According to LDA, ZrSiO4 (Cmmm) has an atomic volume of 10 Å^3/atom. As measured, ZrSiO4 (I41/amd) has a volume of 10.94 Å³/atom (diffraction). According to PET-OMat-S (machine-learned potential), Li2TaNbO6 (#146) (-1.5% biaxial strain in the (11-20) plane) has an atomic volume of 11 Å^3/atom. At the SevenNet-0 (machine-learned potential) level, Al2B3N3P2 (#8) shows an atomic volume of 10 Å^3/atom. At the PBE level, an ultrathin sheet of zirconium ditelluride (ZrTe2) (-0.5% uniaxial strain along a shortest lattice vector) shows a WF of 4.9 eV. According to MACE-MPA-0 (machine-learned potential), MgZnO2 (#166) has a frequency of the lowest Γ-point optical mode (negative values denote imaginary frequencies) of 152.2 cm⁻¹. According to RPBE, β-tin silicon (+2.4% uniaxial strain along [110]) has an atomic volume of 16 Å^3/atom. Experimentally, unstrained Si (Fd-3m) has a volume of 20.02 Å³/atom (300 K, diffraction). According to PBE, HfZrGe2O8 (#82) (+3% biaxial strain in the (100) plane) has a conduction-band effective mass of 0.75 m0. At the LDA level, MgCdS2 (#166) (+0.75% biaxial strain in the (0001) plane) shows a hole eff. mass (directional harmonic avg.) of 0.654 m0, a strain energy per atom of 0.988 meV per atom and a mean biaxial stress (tension positive) of 1.141 GPa.